Simulation summary

We ran DFT (LDA) on chalcopyrite AgInTe2 (at a pressure of 0.5 GPa) and found that its calculated band gap Eg is 0.00 eV. When AgInTe2 (I-42d) at ambient pressure is measured, the band gap is 0.96 eV.

When trigonal HfSn3SSe7 (space group No. 156) (biaxial ε∥ = +1.2%, (0001) plane) is calculated with HSE06+D3(BJ), the calculated band gap Eg is 1.03 eV.

We ran HSE12s on zinc-blende BeS (space group No. 216) (+1% uniaxial strain parallel to [110]) and found that its calculated band gap Eg is 4.05 eV. As measured, unstrained BeS (F-43m) has a band gap of 5.5 eV.

We ran DFT-PBEsol on orthorhombic TiAlSi (space group No. 63) (cell parameters taken from TiGaSi) and found that its calculated band gap Eg is 0.00 eV.

We ran DFT-HSE06 on rhombohedral ScCdAlO4 (space group No. 160) (cell parameters taken from ScZnAlO4) and found that its calculated band gap Eg is 4.17 eV.

When ottemannite (Sn2S3) (+1.5% uniaxial strain parallel to [010]) is calculated with TASK, the calculated band gap Eg is 1.46 eV. Measurements on unstrained Sn2S3 (Pnma) find a band gap of 1.1 eV.

We ran r²SCAN+D4 on RbAuH2I4 (space group I222) and found that its calculated band gap Eg is 2.62 eV.

We ran evGW@r²SCAN on InSnS3 (space group P-31m) and found that its calculated band gap Eg is 1.38 eV.

When rhombohedral Sr2BN2I (space group No. 166) is calculated with DFT-HSE06, the calculated band gap Eg is 3.44 eV.

When LiNO2 (space group Imm2) is calculated with DFT-HSE06, the calculated band gap Eg is 4.12 eV.

When hexagonal BaSi2 (space group No. 194) is calculated with DFT-HSE06, the calculated band gap Eg is 0.00 eV. In experiments on BaSi2 (phase not stated), the band gap is 1.3 eV (indirect, approximate).

When hexagonal CsYS2 (space group No. 194) is calculated with DFT-HSE06, the calculated band gap Eg is 3.15 eV.

We ran DFT-r2SCAN on orthorhombic Si5C (space group No. 44) (at a pressure of 3 GPa) and found that its calculated band gap Eg is 0.00 eV.

We ran DFT-HSE06 on hexagonal Cr2GaB (space group No. 194) and found that its calculated band gap Eg is 0.00 eV.

We ran WC on cubic CsAlH4 (space group No. 216) and found that its calculated band gap Eg is 4.63 eV.

We ran DFT-r2SCAN on BeO (space group P42/mnm) and found that its calculated band gap Eg is 8.05 eV. Experimentally, BeO (P63mc) has a band gap of 10.59 eV (ground-state structure, not zinc-blende).

We ran DFT-PBEsol on monoclinic Sr2ZnIn3 (space group No. 8) and found that its calculated band gap Eg is 0.00 eV.

We ran PBEsol+D3(BJ) on stannite-type Cu2HgGeS4 (remark: doubtful: the gap is so narrow that the bands may be crossed or inverted) and found that its calculated band gap Eg is 0.03 eV. In the lab, Cu2HgGeS4 (high-temperature orthorhombic, Pmn21) shows a band gap of 1.6 eV.

We ran MS0 on YGaO3 (space group R-3c) and found that its calculated band gap Eg is 4.57 eV.

We ran DFT-HSE06 on orthorhombic ordered HgS0.75Te0.25 (space group No. 31) and found that its calculated band gap Eg is 0.27 eV.

When orthorhombic LiGaSTe (space group No. 24) is calculated with DD-RSH-CAM+SOC, the calculated band gap Eg is 3.18 eV.

We ran HSE03 on orthorhombic Al2Ga2PAsSb2 (space group No. 38) and found that its calculated band gap Eg is 0.75 eV.

When cubic Be2Au (space group No. 227) (cell parameters taken from Be2Cu) is calculated with HISS+SOC, the calculated band gap Eg is 0.00 eV.

We ran rMS-RPBEl on cubic CaZrF6 (space group Fm-3m) (+2.4% biaxial strain in the (001) plane, other dimensions held) and found that its calculated band gap Eg is 7.06 eV.

We ran DFT-HSE06 on orthorhombic Cu2SiSe3 (space group No. 44) (remark: doubtful) and found that its calculated band gap Eg is 0.52 eV.

When rhombohedral KIrS2 (space group No. 166) is calculated with DD-RSH-CAM, the calculated band gap Eg is 2.73 eV.

We ran r²SCANh on orthorhombic GeS (space group No. 62) (-1.6% uniaxial strain parallel to [001]) and found that its calculated band gap Eg is 1.80 eV. In experiments on unstrained GeS (orthorhombic layered alpha-GeS, Pnma), the band gap is 1.69 eV (0 K, optical absorption).

When LiAlS2 (space group P63/mmc) is calculated with DFT-HSE06, the calculated band gap Eg is 2.88 eV.

When BaAuGe3 (space group I4mm) (on the lattice of BaIrGe3) is calculated with DFT-r2SCAN, the calculated band gap Eg is 0.00 eV.

When tetragonal Ti2Ni (space group No. 139) (biaxial ε∥ = +1.2%, (001) plane) is calculated with HISS, the calculated band gap Eg is 0.00 eV.

We ran HSEsol on Mg4LaY (space group F-43m) and found that its calculated band gap Eg is 0.00 eV.

When In3Al4P4As3 (space group R3m) is calculated with optB86b-vdW, the calculated band gap Eg is 0.87 eV.